r2SCAN+rVV10 predicts that Li<sub>3</sub>Ag<sub>2</sub>Al<sub>3</sub>Se<sub>6</sub>Br<sub>2</sub> [No. 217] has a density of 4.10 g/cm³, an energy above competing phases of 36 meV/atom and a cohesive energy of 3.66 eV/atom. r2SCAN predicts that Ba2ZnGaAsO3 [P21/c] has an energy of formation of -2.06 eV/atom. r2SCAN+rVV10 predicts that AgCu2TaTe4 [P-42m] has a volume of 27.7 Å³/atom. r2SCAN predicts that the (102) surface of Pd2GaSi [P21] has a work function of 4.71 eV. HSE06 gives Mg<sub>3</sub>Sn<sub>3</sub>O<sub>6</sub>N<sub>2</sub> [No. 166] a net moment of 0.00 μB/atom. r2SCAN+rVV10 predicts that the (001) facet of MgNiIn<sub>4</sub>Al<sub>4</sub>F<sub>30</sub> [No. 2] (remark: about 0.5 eV less on a face of like energy; a learned potential puts a cut that couldn't be used 0.09 J/m² lower) has a semilocal ionisation energy of 10.98 eV and a semilocal electron affinity of 8.89 eV. HSE06 predicts that La<sub>2</sub>MgO<sub>4</sub> [No. 139] has a net moment of 0.00 μB/atom. rev-vdW-DF2 predicts that SrSn<sub>2</sub>As<sub>2</sub> [No. 166] has a volume of 28.1 Å³/atom. Experimentally, it has a volume of 27.27 Å³/atom (diffraction). r2SCAN gives NiPt<sub>2</sub>InSb<sub>2</sub> [No. 194] a bulk modulus of 134 GPa. the study of a defect (r2SCAN, along one configuration coordinate) gives Li on Mg's site in MgGeP2 [I-42d] a room-temperature width of the acceptor's emission band of 0.26 eV and a defect's Huang-Rhys factor of 5.9. r2SCAN+rVV10 gives commensurate CDW 1T-TaS<sub>2</sub> [No. 147] a density of 6.88 g/cm³, an energy above competing phases of 13 meV/atom, a cohesive energy of 6.03 eV/atom and a states at Fermi level of 0.13 per eV per atom. In experiments on TaS2 (hexagonal), the density is 6.86 g/cm³ (298 K). In experiments on TaS2 (phase not stated), the cohesive energy is 5.87 eV per atom. r2SCAN gives CsSr<sub>2</sub>Au<sub>3</sub> [No. 63] a net moment of 0.00 μB/atom. r2SCAN gives the (0001) surface of MgWSiO6 [P312] an ionization energy of 6.25 eV. r2SCAN+rVV10 predicts that BaAuC4 [Pmma] (no spin) has a calculated band gap of 0.00 eV. HSE06 predicts that Nd<sub>8</sub>(CN<sub>2</sub>)<sub>3</sub>N<sub>6</sub> [No. 11] has an energy of formation of -1.08 eV/atom. r2SCAN predicts that Li<sub>5</sub>AlTe<sub>4</sub> [No. 11] has a shear modulus of 9 GPa and a Young's modulus of 24 GPa. r2SCAN predicts that Rh<sub>2</sub>ZnGa [No. 225] has an energy of formation of -0.68 eV/atom. r2SCAN+rVV10 predicts that In<sub>2</sub>GaAl<sub>9</sub>Sb<sub>12</sub> [No. 6] has an energy of formation of -0.22 eV/atom. an estimate of Ce³⁺'s light (PBEsol ΔSCF and a learned potential's force constants, scaled to measurement) predicts that Cs<sub>2</sub>BaCaH<sub>6</sub> [No. 225] has an estimated energy of Ce³⁺'s 5d-4f emission of 1.57 eV. r2SCAN predicts that Sr2HfO4 [P42/ncm] has a bulk modulus of 129 GPa. the study of adsorption in HSE06+D4 (starting from r2SCAN's structures) gives the (100) surface of ZnCr2O4 [Fd-3m] an adsorption energy of CO by HSE06+D4 of -0.93 eV. QSGW with the vertex predicts that CsGaS<sub>2</sub>-mC16 [No. 15] has a band gap by QSGW with the vertex of 5.43 eV and a least direct gap by QSGW with the vertex of 5.43 eV. r2SCAN predicts that FeV<sub>2</sub>O<sub>4</sub> [No. 227] has a bulk modulus of 203 GPa. r2SCAN+rVV10 gives the (11-20) facet of Mg<sub>4</sub>CdTe<sub>5</sub> [No. 156] an ionization energy of 5.88 eV.